DFT results

RaPtBr$_{5}$Cl (Cm) by DD-r2SCANH → calculated energy gap 2.55 eV
CaAg3Ga3 (P21/m), (010) surface, 4.4 Å film by DFT-r2SCAN → calculated energy gap 0.00 eV
Sc3AlN4 (Pmmn) by DFT-HSE06 → calculated energy gap 1.35 eV
double perovskite Cs$_{2}$AgAuCl$_{6}$ (I4/mmm), (100) surface, film thickness 14.4 Å by DFT-HSE06 → calculated energy gap 2.12 eV
CaYCu2Ga4 (Amm2), (110) surface, 7.1 Å film by DFT (LDA) → calculated energy gap 0.00 eV
Sc$_{3}$SiSe (P2$_{1}$/m), (100) surface, film thickness 14.9 Å by DFT-r2SCAN → calculated energy gap 0.00 eV
Au$_{6}$Sn$_{2}$Bi (C2/c) by r2SCAN+D3(BJ) → calculated energy gap 0.00 eV
BaSF (C2/m), (100) surface, 5.9 Å film by DFT-HSE06 → calculated energy gap 2.88 eV; vs lab value: bulk BaSF (C2/m): band gap = 2.7 eV (optical reflectance)
SrHOBr (C2/m), (010) surface, 6.4 Å film by MS1 → calculated energy gap 4.53 eV
BaNb$_{2}$O$_{6}$ (Pbam), (100) surface, film thickness 12.1 Å by HSEsol → calculated energy gap 3.69 eV; vs lab value: bulk BaNb2O6 (C2221): band gap = 3.77 eV (powder, diffuse reflectance)
Ta$_{2}$Se (P4/nmm) by HSE06+D3(BJ) → calculated energy gap 0.00 eV; vs lab value: band gap = 0 eV (a metal, no gap)
TiNbSi$_{4}$ (C2/m), (001) surface, film thickness 21.5 Å by DFT-PBEsol → calculated energy gap 0.00 eV
GdP$_{5}$ (P2$_{1}$/m), (001) surface, film thickness 10.4 Å by DFT-HSE06 (remark: doubtful: the cell's symmetry or starting geometry may have kept it from a lower structure) → calculated energy gap 0.00 eV
BaPtZnIn (R3m), (11$\bar{2}$0) surface, film thickness 4.5 Å by DFT-HSE06 → calculated energy gap 0.00 eV
VIr2Zn (P4/mmm), (110) surface, 5.9 Å film by DFT-HSE06 → calculated energy gap 0.00 eV
Ca$_{2}$MgS$_{3}$ (P$\bar{3}$m1), (10$\bar{1}$0) surface, film thickness 10.1 Å by DFT-HSE06 → calculated energy gap 2.75 eV
Rb$_{3}$CoH$_{6}$ (Fm$\bar{3}$m), (110) surface, film thickness 8.9 Å by DFT-HSE06 → calculated energy gap 2.72 eV
Nb$_{6}$WRh (I4/mmm), (100) surface, film thickness 4.6 Å by DFT-r2SCAN → calculated energy gap 0.00 eV
TlScO$_{2}$ (Ima2) by DFT-r2SCAN → calculated energy gap 3.02 eV
NiCuZnAl (P4mm), (110) surface, film thickness 6.1 Å by HISS → calculated energy gap 0.00 eV
Cd3S2Te (P3m1), (11-20) surface, 10.7 Å film by DFT-HSE06 → calculated energy gap 1.94 eV
Pd2GeSi (P21), (100) surface, 4.9 Å film by DFT-PBEsol → calculated energy gap 0.00 eV
YScInAl (F-43m), (110) surface, 7.5 Å film by DFT-PBEsol → calculated energy gap 0.00 eV
SrHN (Cmcm), (001) surface, 13.6 Å film by DFT-HSE06 → calculated energy gap 2.16 eV